PET-OMAD-S (machine-learned potential) predicts that TaWMo3 [Cm] has an average volume per atom of 15.8 Å³/atom. r²SCAN predicts that α-cristobalite germanium dioxide has an average volume per atom of 14.7 Å³/atom. Experiment gives GeO2 (P42/mnm) a volume of 9.20 Å³/atom (diffraction). GGA-PBEsol predicts that hexagonal ScRuSi has an average volume per atom of 15.1 Å³/atom. r²SCAN gives W3Ta2NbPt6 [C2/m] an average volume per atom of 15.7 Å³/atom. rev-vdW-DF2 gives Al4SeS3Cl4 [No. 156] an average volume per atom of 23.9 Å³/atom. HSE predicts that CuHg2AlS4 [I-4] has an average volume per atom of 22.0 Å³/atom. r²SCAN predicts that SrMg2Ti2O7 [Cm] has an average volume per atom of 11.3 Å³/atom. r²SCAN gives Sr2CuS3 [Immm] an average volume per atom of 23.7 Å³/atom. GGA-PBEsol predicts that ordered ZnSe0.2Te0.8 [No. 8] has an average volume per atom of 26.6 Å³/atom. r²SCAN gives Pd9SnPb2 [No. 164] an average volume per atom of 16.7 Å³/atom. GGA-PBEsol predicts that CdTiAlGa [No. 25] has an average volume per atom of 16.4 Å³/atom. GGA-PBEsol gives TmFe4Si2 [No. 136] an average volume per atom of 12.7 Å³/atom. PET-OMat-S (machine-learned potential) gives La2Pd3PtAgGa3 [No. 8] an average volume per atom of 20.2 Å³/atom. r²SCAN gives Ca4Pd4As3P [Fmm2] an average volume per atom of 21.0 Å³/atom. HSE gives ordered Hf2Fe2IrRhAl0.5In1.5 [No. 42] an average volume per atom of 15.5 Å³/atom. SCAN predicts that rock salt potassium bromide [No. 225] has an average volume per atom of 35.5 Å³/atom. As measured, it has a volume of 35.69 Å³/atom (diffraction). r²SCAN gives Hf5ZrSn2Ge [No. 38] an average volume per atom of 21.2 Å³/atom. GGA-PBEsol predicts that Co2Zr2TiGe4 [Cm] has an average volume per atom of 15.4 Å³/atom. HISS gives VSn2O6 [No. 12] an average volume per atom of 11.5 Å³/atom. GGA-PBEsol gives Y8Co3CuS4 [Cm] an average volume per atom of 20.2 Å³/atom. GGA-PBEsol predicts that WSi3O8 [C222] has an average volume per atom of 9.6 Å³/atom. GGA-PBEsol gives LuAP (LuAlO3) [No. 62] an average volume per atom of 9.9 Å³/atom. GGA-PBEsol gives Cu8In6Sn6Bi3Sb [No. 6] an average volume per atom of 22.0 Å³/atom. GGA-PBEsol gives CsTaSBr4 [No. 5] an average volume per atom of 32.1 Å³/atom.